Computed values

[DFT (PBEsol)] MgPt3Sn5 (Imm2), (010) surface: work function φ = 4.6 eV
[r2SCAN meta-GGA] LaNiIr (Imma, orthorhombic), (110) facet, non-spin-polarized: work function φ = 2.9 eV
[r2SCAN meta-GGA] ZrTa2C2 (R-3m, rhombohedral), (01-18) facet: work function φ = 3.5 eV
[r2SCAN meta-GGA] Ta4WGe3 (I4/mcm), (110) surface: work function φ = 4.7 eV
[DFT (PBEsol)] TbFeSi (P4/nmm, tetragonal), (001) facet, non-spin-polarized: work function φ = 2.8 eV
[r2SCAN meta-GGA] Nb5WOs2 (R-3m), (01-18) surface: work function φ = 4.5 eV
[r2SCAN meta-GGA] epsilon1-Cu3Ge (Pmmn, orthorhombic), (001) facet: work function φ = 4.6 eV [measured: Cu3Ge (ε1, orthorhombic, Pmmn): work function = 4.47 eV (film, epitaxial on c-plane sapphire, average, calibrated against HOPG, KPFM)]
[vdW-DF-cx] NbSe2 (P6_3/mmc, hexagonal), (0001) facet: work function φ = 5.7 eV [measured: NbSe2 (P63/mmc): work function = 5.9 eV]